DFT results

Q: What does HSE06 give for CaMg₅N₄ (calcium magnesium nitride) [P6₃/mmc, No. 194]?
A: The calculated band gap is 1.0 eV.

Q: What does HSE06 give for ordered K₀.₅Na₀.₅SbF₅ [P1, No. 1]?
A: The calculated band gap is 4.2 eV.

Task: estimate the G0W0 with spin-orbit coupling result for LaVO₄ (lanthanum vanadate) [I4₁/a, No. 88].
Answer: calculated band gap 5.1 eV
In experiments on LaVO4 (monoclinic monazite, P21/c), the band gap is 3.5 eV (powder).

Q: What does evGW0 give for Sr3PdO4 [P2/m]?
A: The calculated band gap is 2.1 eV.

Task: estimate the HSE06 result for Ca₂Ge₃O₈ [C2/m, No. 12].
Answer: calculated band gap 5.1 eV

Q: What does HSE06+D3 give for KSnP [R3m]?
A: The calculated band gap is 1.6 eV.

Q: What does r²SCANh give for IrSn₁₄Ti₄SbO₄₀ [P1̄, No. 2]?
A: The calculated band gap is 1.9 eV.

Q: What does HSE06 give for ordered K₀.₇₅Na₀.₂₅CuSe [Pmm2, No. 25]?
A: The calculated band gap is 2.5 eV.

Task: estimate the r2SCAN result for Ti₃TaN₄ (titanium tantalum nitride) [I4/mmm, No. 139].
Answer: calculated band gap 0.0 eV

Q: What does r2SCAN give for CoSe2 [P-3m1]?
A: The calculated band gap is 0.0 eV.
Measurements on CoSe2 (Pa-3) find a band gap of 0 eV (a metal, no gap).

Task: estimate the HSE06 result for SrMo₂O₇ (strontium molybdenum oxide) [P1̄, No. 2].
Answer: calculated band gap 3.2 eV

Task: estimate the r2SCAN result for Zr₃Mg₂Sb₃N [P6₃/mcm, No. 193].
Answer: calculated band gap 0.0 eV